HSE06 predicts that AlLiNa2Sb2 in Ibam has a theoretical smallest direct band-gap energy E_g,dir of 1.36 eV, a theoretical band-gap energy (incl. SOC) of 0.88 eV and a theoretical spin-orbit-corrected direct band-gap energy of 1.21 eV.
HSE06 predicts that Li4PTe in P-1 has a theoretical smallest direct band-gap energy E_g,dir of 2.43 eV, a theoretical band-gap energy (incl. SOC) of 2.33 eV and a theoretical spin-orbit-corrected direct band-gap energy of 2.43 eV.
HSE06 gives ThCu2Tl2Te4 in C2/m a theoretical smallest direct band-gap energy E_g,dir of 1.04 eV, a theoretical band-gap energy (incl. SOC) of 0.94 eV and a theoretical spin-orbit-corrected direct band-gap energy of 0.94 eV.
GW (G₀W₀@r2SCAN) predicts that BaGe2O5 (barium digermanate) in Cmce has a theoretical smallest direct band-gap energy E_g,dir of 4.64 eV, a quasiparticle renormalization factor Z at the VBM of 0.78, a CBM quasiparticle weight Z of 0.84, a theoretical band-gap energy (incl. SOC) of 4.64 eV and a theoretical spin-orbit-corrected direct band-gap energy of 4.64 eV.
HSE06 gives GdBaLiS3 in C2/m a theoretical smallest direct band-gap energy E_g,dir of 2.77 eV.
HSE06 predicts that C7H6BNO2 in P21/c has a theoretical smallest direct band-gap energy E_g,dir of 4.61 eV and a theoretical band-gap energy (incl. SOC) of 4.38 eV.
HSE06 predicts that monoclinic tricalcium silicate in Cm has a theoretical smallest direct band-gap energy E_g,dir of 5.47 eV and a theoretical band-gap energy (incl. SOC) of 5.47 eV.
HSE06 gives Al4As2O9 in Pbam a theoretical smallest direct band-gap energy E_g,dir of 5.30 eV and a theoretical band-gap energy (incl. SOC) of 5.23 eV.
HSE06 gives AgHfGe2O7 in C2 a theoretical smallest direct band-gap energy E_g,dir of 2.21 eV and a theoretical band-gap energy (incl. SOC) of 2.04 eV.
HSE06 predicts that PaCs2Br2Cl4 in C2/m has a theoretical smallest direct band-gap energy E_g,dir of 3.34 eV.
r2SCAN+rVV10 gives HfSe2S in P21/m a theoretical smallest direct band-gap energy E_g,dir of 0.78 eV and a theoretical band-gap energy (incl. SOC) of 0.57 eV.
r2SCAN+U+rVV10 gives WTlNaCl6 in P-31c a theoretical smallest direct band-gap energy E_g,dir of 1.69 eV and a theoretical band-gap energy (incl. SOC) of 1.51 eV.
HSE06 predicts that monoclinic double perovskite barium neodymium niobate in C2/m (remark: 4f levels left out) has a theoretical smallest direct band-gap energy E_g,dir of 4.59 eV.
HSE06 predicts that Ba2CePaP4 in P2/m has a theoretical smallest direct band-gap energy E_g,dir of 0.63 eV.
r2SCAN predicts that mullite-type Al2Ga2Bi2O9 has a theoretical smallest direct band-gap energy E_g,dir of 3.25 eV and a theoretical band-gap energy (incl. SOC) of 3.10 eV.
HSE06 gives C12H14O5S in P-1 a theoretical smallest direct band-gap energy E_g,dir of 6.06 eV and a theoretical band-gap energy (incl. SOC) of 5.99 eV.
HSE06 gives IrAsS4 in C2/m a theoretical smallest direct band-gap energy E_g,dir of 1.59 eV, a theoretical band-gap energy (incl. SOC) of 0.91 eV and a theoretical spin-orbit-corrected direct band-gap energy of 1.56 eV.
HSE06 gives Fr2ZrBr6 in Fm-3m a theoretical smallest direct band-gap energy E_g,dir of 3.92 eV, a theoretical band-gap energy (incl. SOC) of 3.79 eV and a theoretical spin-orbit-corrected direct band-gap energy of 3.83 eV.
HSE06 predicts that (NH4)2PtCl6 (ammonium hexachloroplatinate) in Fm-3m has a theoretical smallest direct band-gap energy E_g,dir of 3.02 eV, a theoretical band-gap energy (incl. SOC) of 2.91 eV and a theoretical spin-orbit-corrected direct band-gap energy of 2.91 eV.
HSE06 predicts that Lu3B5O12 in Pmna has a theoretical smallest direct band-gap energy E_g,dir of 7.24 eV and a theoretical band-gap energy (incl. SOC) of 7.14 eV.
HSE06 predicts that Cr2BaTl2O8 in R-3m has a theoretical smallest direct band-gap energy E_g,dir of 3.59 eV, a theoretical band-gap energy (incl. SOC) of 3.52 eV and a theoretical spin-orbit-corrected direct band-gap energy of 3.55 eV.
HSE06 gives MoTe4Br in P-1 a theoretical smallest direct band-gap energy E_g,dir of 1.37 eV, a theoretical band-gap energy (incl. SOC) of 1.29 eV and a theoretical spin-orbit-corrected direct band-gap energy of 1.32 eV.
HSE06 predicts that Cd2P3I in C2/c has a theoretical smallest direct band-gap energy E_g,dir of 2.30 eV, a theoretical band-gap energy (incl. SOC) of 1.78 eV and a theoretical spin-orbit-corrected direct band-gap energy of 2.28 eV. As measured, Cd2P3I (C2/c) has a band gap of 1.74 eV (powder). As measured, Cd2P3I (Cc) has a band gap of 1.83 eV.
HSE06 predicts that Eu2GeSe4 in P21 has a theoretical smallest direct band-gap energy E_g,dir of 1.63 eV.
HSE06 gives Cd2(OH)3Cl in Pnma a theoretical smallest direct band-gap energy E_g,dir of 3.77 eV and a theoretical band-gap energy (incl. SOC) of 3.76 eV.
HSE06 predicts that CdHg2CaF8 in I-4m2 has a theoretical smallest direct band-gap energy E_g,dir of 4.07 eV, a theoretical band-gap energy (incl. SOC) of 3.92 eV and a theoretical spin-orbit-corrected direct band-gap energy of 3.92 eV.
HSE06 gives C12H32N2O20P4Sn6 in P-1 a theoretical smallest direct band-gap energy E_g,dir of 4.55 eV, a theoretical band-gap energy (incl. SOC) of 4.53 eV and a theoretical spin-orbit-corrected direct band-gap energy of 4.53 eV.
HSE06 predicts that La2NI2F in Ibam has a theoretical smallest direct band-gap energy E_g,dir of 3.67 eV, a theoretical band-gap energy (incl. SOC) of 3.48 eV and a theoretical spin-orbit-corrected direct band-gap energy of 3.48 eV.
r2SCAN predicts that WTaRbO6 in Imma has a theoretical smallest direct band-gap energy E_g,dir of 3.38 eV and a theoretical band-gap energy (incl. SOC) of 3.14 eV. In experiments on WTaRbO6 (Fd-3m), the band gap is 3.8 eV (powder).
HSE06 gives PtAgLa2O6 in C2/m a theoretical smallest direct band-gap energy E_g,dir of 1.47 eV.
HSE06 gives CuYbFrS3 in Cmcm a theoretical smallest direct band-gap energy E_g,dir of 1.16 eV.
r2SCAN+rVV10 gives Sn2MgSrSe4 in P2/m a theoretical smallest direct band-gap energy E_g,dir of 0.59 eV and a theoretical band-gap energy (incl. SOC) of 0.54 eV.